Computed values

DFT-PBE gives the Si₂CGe(112̄0) surface in R3m, No. 160 (6.8 Å thick) a work function of 4.46 eV.
DFT-HSE06 predicts that a sheet of BiSbSe2Te in R3m (2 layers) has a computed smallest direct gap of 0.958 eV. Experiment gives bulk BiSbSe2Te (alloy, R-3m) a band gap of 0.16 eV (300 K, onset of infrared transmittance).
DFT (LDA) predicts that a (101̄0)-oriented surface of hafnium titanium nitride (HfTiN₂) in P3̄m1, No. 164 (10.5 Å thick) has a density of states within about 0.2 eV of the Fermi level of 0.432 states/eV per atom.
PET-OMat-S (machine-learned potential) predicts that a (100)-oriented surface of MoReNi₄ intermetallic in C2/m, No. 12 (3.8 Å thick) has a surface energy of 2.47 J/m².
DFT-PBEsol gives Ge2SiC in Pmn21 a lattice constant a of 3.094 Å, a lattice constant b of 8.086 Å and a lattice constant c of 4.801 Å.
r2SCAN+rVV10 gives a neutral H interstitial in ScInSiGeO7 in P1 (33-atom cell, from the pure elements) a formation energy of 1.71 eV.
HSE06@PBE predicts that a sheet of In6TeSSe4 in Cm (1 layer) has an ionization potential of 5.67 eV.
WC gives a (100) film of InBi intermetallic (~12 Å thick, outermost Bi replaced by P) a work function of 4.14 eV.
rigid-ion Morse (force field) gives MgZnSnGeO₆ in R3, No. 146 a bulk modulus of 161 GPa.
DFT-PBE predicts that an antimony substitutional on tin (next to 6 S) in Sn₄S₇Se in R3m, No. 160 (1 of 8 replaced) (remark: doubtful: the moment doesn't fit the electron count, so bands are partly filled on this k-mesh) has a net spin moment of the cell of 0.553 μB and a largest spin moment on one atom of 0.073 μB.
WC gives the Fe(110) surface in Im3̄m, No. 229 (13.6 Å thick) a work function of 5.01 eV. In the lab, the (110) surface of Fe (Im-3m) shows a work function of 5.05 eV (bcc, single crystal, (110) face).
DFT-PBEsol gives the neutral zirconium vacancy in zirconium titanium nitride (ZrTiN₂) in P6̄m2, No. 187 (36-site supercell) a mean outward shift of the defect site's first shell of neighbours of 0.068 Å and a largest shift of a host atom of 0.069 Å.
DFT-PBEsol predicts that a neutral Au vacancy (next to 7 In and 1 Sn) in Au2In3Sn in R3m (24-atom cell) has a mean outward shift of the defect site's first shell of neighbours of -0.135 Å and a largest shift of a host atom of 0.178 Å.
DFT-r2SCAN predicts that a sheet of TaPtS₃Se has a work function of 4.97 eV.
DFT-PBEsol gives a (110)-oriented surface of cubic diamond (C) (6.3 Å thick hydrogen-passivated film) an electron affinity of 1.01 eV.
HSE06@PBE gives a tungsten substitutional on niobium in lithium tantalum niobium oxide (Li₂TaNbO₆) in R3, No. 146 (1 of 4 replaced) a computed widest gap near the Fermi level of 4.178 eV, a computed gap between filled and empty levels of 1.417 eV, a net spin moment of the cell of 1 μB and a largest spin moment on one atom of 0.581 μB.
DFT-r2SCAN predicts that a neutral Ir vacancy in L12 TaIr3 in Pm-3m (32-atom cell) has a mean outward shift of the defect site's first shell of neighbours of -0.025 Å and a largest shift of a host atom of 0.069 Å.
WC gives a vanadium substitutional on titanium (site 3 of 4) in titanium niobium aluminum carbide (Ti₄NbAl₂C₃) in R3m, No. 160 (25% V doping) a density of states within about 0.4 eV of the Fermi level of 0.405 states/eV per atom.
DFT (LDA) predicts that the (100) surface of TiMo in Cmmm (6.3 Å film) has a density of states within about 0.2 eV of the Fermi level of 1.551 states/eV per atom.
DFT-PBEsol predicts that the Ga₄AlN₃P₂(112̄0) surface in R3m, No. 160 (5.1 Å thick) has a surface energy of 0.92 J/m².
DFT-PBE gives a (112̄0)-oriented surface of gallium aluminum antimonide (GaAl₂Sb₃) in P3m1, No. 156 (8.8 Å thick) an ionization potential of 4.75 eV.
DFT-HSE06 gives scandium indium aluminum nitride (ScInAlN₃) in Cc, No. 9 a computed band gap of 3.39 eV.
MACE-MPA-0 (machine-learned potential) gives Hf4ZrN5 in Immm a volume of 11.8 Å³ per atom.
r2SCAN+rVV10 predicts that a sheet of SnGeCr₄Si₂Se₁₂ has a largest spin moment on one atom of 2.979 μB.
DFT (LDA) gives a (0001)-oriented surface of scandium oxide (Sc₂O₃) in P3̄m1, No. 164 (11.1 Å thick) an ionization potential of 7.44 eV.
B3LYP predicts that CaCdC₂O₆ in R3̄, No. 148 (remark: doubtful: it includes the strain energy of another functional's geometry) has an energy of mixing from CaCO3 and CdCO3 in the R-3c structure of -0.314 meV/atom.
MACE-MPA-0+D3(BJ) (machine-learned potential) predicts that mercury aluminum indium telluride (Hg₂Al₃InTe₈) in C2, No. 5 has a volume of 33.0 Å³ per atom.
RPBE gives a (100)-oriented surface of palladium nickel silicide (PdNiSi₂) in Pmn2₁, No. 31 (10.2 Å thick) a work function of 4.58 eV.
DFT-r2SCAN predicts that yttrium aluminum oxide (YAlO₃) in Imma, No. 74 has a lattice constant a of 5.203 Å, a lattice constant b of 7.417 Å and a lattice constant c of 5.243 Å.
PET-OMat-S (machine-learned potential) predicts that As substituting for Ge (next to 1 Ge and 3 Si) in GeSi2 in P1 (1 in 8) has a substitution energy of 0.26 eV.
DFT-PBE predicts that the Cd₂AsCl(112̄0) surface in P3m1, No. 156 (6.7 Å thick) has a mean distance to the nearest neighbour of 2.593 Å, a distance between the film's outermost nuclei of 5.162 Å and a shortest distance between two atoms of 2.540 Å.
SevenNet-l3i5 (machine-learned potential) gives the beta-TaNO(001) surface in P2₁/c, No. 14 (5.1 Å thick) a surface energy of 1.18 J/m².